NaBiNb₂O₆ in P4/mmm (at 10 GPa) was studied in GGA-PBE, where its unit-cell parameter a equals 3.954 Å, its cell length c equals 7.993 Å, its mass density equals 6.827 g cm⁻³, its mean NN distance equals 2.137 Å and its average nearest-neighbor distance at the 12-coordinate Bi site equals 2.815 Å. HfVO₄ in P4̄2₁m was studied in SevenNet-l3i5 (machine-learned potential), where its shear modulus (VRH average) equals 83.32 GPa, its Young's modulus (Voigt–Reuss–Hill average) equals 220.6 GPa, its c11 equals 266.2 GPa, its c12 equals 184.3 GPa, its c13 equals 157.8 GPa and its c33 equals 349.3 GPa. Within GGA-PBEsol, hcp Cu (ε_biax = -1% in the (0001) plane) is found to have an average volume per atom of 11.2 Å^3/atom. Measurements on unstrained Cu (Fm-3m) find a volume of 11.58 Å³/atom (diffraction). Within SevenNet-0 (machine-learned potential), Sr₃HfF₁₀ in Pmmm is found to have a formation energy per atom of -3.77 eV per atom. Within GGA-PBE, InGaAl₂Sb₄ in P1 (Cm-ordered, unlike-pair fraction 54%) is found to have an average volume per atom of 31.6 Å^3/atom. Sr₂ZrPbO₆ in P4mm was studied in DFT-LDA, where its conduction-band effective mass equals 0.23 m_e. Ca3Ag3AsP2 in P3 was studied in GGA-PBEsol, where its shear modulus (VRH average) equals 45.72 GPa, its Young's modulus (Voigt–Reuss–Hill average) equals 114.1 GPa, its highest zone-center phonon frequency of the computed cell equals 271.6 1/cm, its E_rel (reference: P6̄2m ordering, 67% unlike pairs) equals 2.151 meV per atom, its Poisson's ratio (Hill) equals 0.248 and its isotropic aggregate VP equals 4.997 km/s. LaGaSc2O6 in R3 was studied in AM05, where its computed Eg (direct) equals 4.329 eV. Within HSE, ZrSnS₃Se in P3m1 is found to have a computed Eg (direct) of 1.976 eV. Ta3NiSi4 in Pm (-4.5% biaxial strain in the (001) plane, other dimensions held) was studied in RPBE, where its computed bandgap energy equals 0.00 eV. CsCl-type RuAl (ε_biax = -3% in the (001) plane) was studied in GGA-PBEsol, where its computed bandgap energy equals 0.00 eV. In experiments on unstrained RuAl (Pm-3m), the band gap is 0 eV (metallic, no gap). ordered Hf₀.₅Ti₀.₅Si in Pmc2₁ was studied in WC, where its mean density of states in a window of roughly ±0.2 eV centred on EF equals 0.271 states/eV per atom. ordered Cd₀.₅Zn₀.₅S in P6₃mc (ε_biax = +2% in the (101̄0) plane) was studied in DFT-LDA, where its average volume per atom equals 21.8 Å^3/atom. Within revTPSS, ordered In₀.₅Al₀.₅N in Cm is found to have a harmonic mean of the directional hole effective masses of 0.401 m_e. Within rev-vdW-DF2, ordered Sn₀.₂₅Ge₀.₇₅Se in Pm is found to have a computed bandgap energy of 0.58 eV. CdSnZnO₃ in Pmm2 was studied in GGA-PBEsol, where its computed Eg (direct) equals 0.742 eV. HfZrTiO₆ in P3m1 was studied in GGA-PBEsol, where its average volume per atom equals 10.2 Å^3/atom. PTaC₂ in P3m1 was studied in optB88-vdW, where its computed bandgap energy equals 0.00 eV. γ-P₃N₅ in Imm2 (ε_biax = -2.4% in the (001) plane) was studied in PET-OMat-S (machine-learned potential), where its average volume per atom equals 9.3 Å^3/atom. In experiments on unstrained P3N5 (Imm2), the volume is 9.25 Å³/atom (diffraction). A sheet of WReS₄ (uniaxial strain εxx = +1%, x ∥ shortest lattice vector) was studied in GGA-PBEsol, where its work function Φ equals 4.30 eV. Within PET-OMAD-S+D3(BJ) (machine-learned potential), ordered Ga₀.₇₅Al₀.₂₅P in P4̄m2 is found to have a c44 of 58.11 GPa, a Poisson's ratio (Hill) of 0.278, a Vickers hardness HV from an empirical formula of 6.686 GPa, an isotropic aggregate VP of 6.156 km/s, a S-wave velocity of the polycrystalline material of 3.413 km/s and a Debye temperature from elastic constants of 419.4 K. CoNiGeSi in P4mm was studied in rSCAN (remark: doubtful: it includes the strain energy of another functional's geometry), where its formation energy per atom equals -0.18 eV per atom. InGa₆AlN₈ in Pm (ε_biax = +0.5% in the (010) plane) was studied in PET-OMat-S (machine-learned potential), where its total energy per atom referenced to zero strain equals 0.634 meV per atom and its average in-plane normal stress (+ tensile, − compressive) equals 1.693 GPa. ordered Sb₂S₁.₅Te₁.₅ in C2/m (ε_biax = +1.5% in the (100) plane) was studied in PBE+D3(BJ), where its computed bandgap energy equals 0.00 eV. Li₂TaNbO₆ in R3̄ (uniaxial [0001] strain of +1.5%) was studied in HSE06@PBE, where its computed Eg (direct) equals 4.828 eV. Li₂AuGa in F4̄3m was studied in optB88-vdW (remark: without LO-TO splitting), where its highest-frequency Γ mode without LO–TO splitting equals 409 1/cm. Within SevenNet-0 (machine-learned potential), Y₄AlN₅ in I4/mmm is found to have a lowest Γ-point phonon frequency excluding acoustic modes (imaginary reported as negative) of -341.9 1/cm. HfSnSi2O8 in I-4m2 was studied in GGA-PBEsol, where its harmonic mean of the directional hole effective masses equals 2.212 m_e. Within DFT-LDA, MgZnO2 in Fd-3m is found to have a computed bandgap energy of 2.73 eV. Experiment gives Mg0.5Zn0.5O (alloy) a band gap of 4.5 eV (film). A sheet of GeSb₂S₄ (biaxial strain ε∥ = -0.5%) was studied in r²SCAN (remark: doubtful), where its VBM depth below vacuum equals 5.05 eV. A sheet of ordered W₀.₅Mo₀.₅Te₂ (biaxial strain ε∥ = -0.8%) was studied in GGA-PBE, where its lowest Γ-point phonon frequency excluding acoustic modes (imaginary reported as negative) equals 73.23 1/cm. Within GGA-PBEsol, alpha′-CoFe (remark: doubtful) is found to have a mean density of states in a window of roughly ±0.2 eV centred on EF of 0.682 states/eV per atom.